DFT results

compound & space group & case & measured & theory & remark & volume [Å³/atom] \\
\hline
monoclinic AlIn$_3$PAs$_3$ & Cm & - & - & optPBE-vdW & - & 27.5 \\
monoclinic AuNaF$_2$ & P2$_1$/m & - & - & HISS & doubtful: it relaxed to a cell whose proportions differ from the given one's by over 8% & 14.7 \\
tetragonal Ni$_2$ZrB$_2$ & I4/mmm & - & - & r2SCAN+rVV10 & - & 10.2 \\
Ag2HgGeSe2Te2 & Fmm2 & -3% uniaxial strain along [100] & - & DFT (PBEsol) & - & 28.2 \\
monoclinic SnCu & P2$_1$/m & - & SnCu (P63/mmc): volume 19.33 Å³/atom (diffraction) & DFT (r2SCAN) & - & 18.2 \\
BaMgLi2V2O8 & P-3 & - & - & DFT (r2SCAN) & - & 12.1 \\
hexagonal Ta$_2$SiB & P6$_3$/mmc & - & - & DFT (r2SCAN) & - & 14.3 \\
rutile GeO$_2$ & - & +2.4% axial strain in the [110] direction & unstrained GeO2 (P42/mnm): volume 9.26 Å³/atom (diffraction) & rigid-ion Morse (force field) & - & 9.5 \\
FeRuPt2 & P4/mmm & - & - & hybrid DFT (HSE06) & doubtful & 14.2 \\
monoclinic Ba$_2$N$_2$Br & C2/c & - & - & hybrid DFT (HSE06) & - & 25.1 \\
trigonal Zn$_6$S$_3$Se$_2$Te & P3m1 & - & - & DFT (PBEsol) & - & 21.6 \\
orthorhombic PbTiZrO$_2$ & Cmcm & - & - & HSE12s & doubtful: the cell isn't fully relaxed & 15.9 \\
tetragonal ZnBeSi$_2$Sb$_4$ & I$\bar{4}$ & - & - & DFT (r2SCAN) & - & 26.0 \\
Ti5Cu & Cmmm & - & - & PET-OMAD-S (machine-learned potential) & doubtful: it relaxed to a cell whose proportions differ from the given one's by over 8% & 15.6 \\
cubic CuBC$_4$N$_4$ & P$\bar{4}$3m & (111) in-plane biaxial strain of +1.2% & - & N12 & - & 15.7 \\
monoclinic Zn$_2$Au & C2/m & - & - & DFT (r2SCAN) & - & 15.3 \\
hexagonal CoMn$_5$ & P$\bar{6}$2m & - & - & hybrid DFT (HSE06) & - & 10.0 \\
orthorhombic TiSe$_2$ & Pnma & - & TiSe2 (P-3m1): volume 21.60 Å³/atom (diffraction) & DFT (PBEsol) & - & 17.7 \\
monoclinic Ag$_2$B$_2$TeS$_2$Se & C2 & (001) in-plane biaxial strain of +3.6% & - & DFT (r2SCAN) & - & 19.2 \\
Ni7Al & I4/mmm & +0.75% biaxial strain in the (100) plane & - & EAM (force field) & - & 11.0 \\
orthorhombic PtFrH & Cmcm & - & - & DFT (r2SCAN) & - & 27.3 \\
cubic Ir$_7$Zr & Fm$\bar{3}$m & - & - & OFR2 & - & 14.7 \\
trigonal Co$_2$Pd$_3$Mg & P$\bar{3}$m1 & - & - & DFT (PBEsol) & - & 13.6 \\
Sc2Zn & I4/mmm & - & - & PET-OMAD-S (machine-learned potential) & - & 20.1 \\